First-principles data

## barium lead telluride BaPb2Te3 (P-3m1), +0.5% biaxial strain parallel to (0001)
MACE-MPA-0 (machine-learned potential) results
volume per atom: 38.5 Å³/atom

## NpPSe (P4/nmm)
PET-OMat-S (machine-learned potential) results
volume per atom: 20.9 Å³/atom

## simple hexagonal Si, initial space group Cmcm
PBEsol+D3 results
volume per atom: 14.6 Å³/atom
measured: Si (Fd-3m): volume = 20.02 Å³/atom (300 K, diffraction)

## CaIrO3-type Ga2O3
SevenNet-0 (machine-learned potential) results
volume per atom: 9.6 Å³/atom
measured: Ga2O3 (C2/m): volume = 10.44 Å³/atom (273 K, diffraction)

## Y-Lu-Sc-Pd compound YLu2Sc3Pd6 (Immm), uniaxial [001] strain of -0.5%
DFT-PBEsol results
volume per atom: 18.7 Å³/atom

## Ag2AlGaTe4 (I-4)
PET-MAD-S 1.6+D3(BJ) (machine-learned potential) results
volume per atom: 30.2 Å³/atom

## zirconium niobium tungsten carbide ZrNb2WC4 (C2/m)
DFT-r2SCAN results
volume per atom: 11.4 Å³/atom

## barium cobalt oxide BaCoO2 (Cmme), +0.75% biaxial strain parallel to (010)
SevenNet-0 (machine-learned potential) results
volume per atom: 15.8 Å³/atom
measured: unstrained BaCoO2 (P3121): volume = 16.62 Å³/atom (diffraction)

## WSI4 (P-1)
rev-vdW-DF2 results
volume per atom: 33.6 Å³/atom

## ordered W1.5Mo0.5TaAl (Pm)
DFT-HSE06 results
volume per atom: 15.8 Å³/atom

## neptunium rhodium germanide NpRh2Ge2 (I4/mmm), +1% biaxial strain parallel to (110)
CHGNet 0.3.0 (machine-learned potential) results
volume per atom: 18.1 Å³/atom

## Sn2PtSe5S (Cm)
r2SCAN+D3(BJ) results
volume per atom: 24.2 Å³/atom